crystal  symmetry  case  functional  V/N [Å³ per atom]  lab value
stetindite (cerium(IV) orthosilicate)  -  -  r²SCAN  13  volume = 12.49 Å³/atom (diffraction)
Ba4Ir3O10  Cmce  -  r²SCAN  15  volume = 14.98 Å³/atom (diffraction)
MgRh2Sc3  P4/mmm  -  r²SCAN  19  -
EuGd2Te4  Pnma  -  r²SCAN  35  -
Bi8Pt3Rh  P2/m  -  r²SCAN+rVV10  26  -
Cs3I6Lu  C2  -  r²SCAN+rVV10  57  -
stannite Ag2CdGeSe4  I-42m  -  r²SCAN+rVV10  26  -
SbTi3  I4/mcm  -  r²SCAN  18  SbTi3 (Pm-3n): volume = 17.76 Å³/atom (diffraction)
Sr3Au  Cmcm  -  r²SCAN  42  -
CrTe6Ti3  R-3  -  r²SCAN  26  -
bcc hafnium metal  -  -  r²SCAN  22  Hf (P63/mmc): volume = 22.35 Å³/atom (diffraction)
MnO5V2  Cmcm  -  r²SCAN+U  11  -
AlCuHg2S4  I-4  -  HSE  22  -
BaCuTe3Y  Cmcm  -  HSE  31  volume = 30.44 Å³/atom (diffraction)
Ba2O7SrTi2  I4/mmm  -  HSE  14  -
Tm5Sb2  Cmcm  -  r²SCAN+rVV10  27  -
InMg2Pd  F-43m  -  r²SCAN  18  -
Co4GeMn3  Im-3m  -  r²SCAN  12  -
HfTi4Bi4  I4/m  no spin  r²SCAN  24  -
Al3Hf5N  P63/mcm  -  r²SCAN  18  -
Al2CaGe2O8  P-1  -  r²SCAN+rVV10  14  -
Ba2Cu6P3  P-6m2  -  r²SCAN+rVV10  18  -
NbPd6In  P4/mmm  -  r²SCAN  16  -
PdScZn  Cmcm  -  r²SCAN  17  -